ZnPd3 (Pm-3m) by MACE-MPA-0 (machine-learned potential) → volume 15.1 Å³ per atom
TlPbCsCl6 (P312), +1% biaxial strain in the (11-20) plane by MACE-MPA-0 (machine-learned potential) → volume 41.7 Å³ per atom
Ruddlesden–Popper Ti3Sr4O10, +1% biaxial strain in the (001) plane by r²SCAN+D3(BJ) → volume 12.7 Å³ per atom
CaSrSeTe (R3m) by DFT (r2SCAN) → volume 31.7 Å³ per atom
Cd5SSe3Te (R3m), at 4 GPa by WC → volume 27.0 Å³ per atom
wurtzite indium monophosphide, -2.4% uniaxial strain along [11-20] by DFT (r2SCAN) → volume 25.5 Å³ per atom [measured: unstrained InP (F-43m): volume = 25.41 Å³/atom (diffraction)]
Al2Ga2ScN5 (R3m), -1% biaxial strain in the (0001) plane by DFT (r2SCAN) → volume 11.4 Å³ per atom
Hg5Se2Te3 (R3m) by DFT (LDA) → volume 30.5 Å³ per atom
Ca3STe2 (P-3m1) by DFT (r2SCAN) → volume 29.2 Å³ per atom
Sc2LaN (R-3m) by DFT (r2SCAN) → volume 20.7 Å³ per atom
BiZrSc (P4/nmm) by DFT (PBEsol) → volume 23.6 Å³ per atom
Mo3W5 (P4/mmm) by EAM (force field) → volume 15.9 Å³ per atom
Be2SSe (I-42d), at 15 GPa by DFT (r2SCAN) → volume 13.8 Å³ per atom
VP2 (vanadium diphosphide) (C2/m) by hybrid DFT (HSE06) → volume 13.2 Å³ per atom
Al3CuSr (Fmm2) by r²SCAN+SOC → volume 20.2 Å³ per atom
PdFe4Cr (F-43m) by DFT (PBEsol) (remark: doubtful) → volume 11.8 Å³ per atom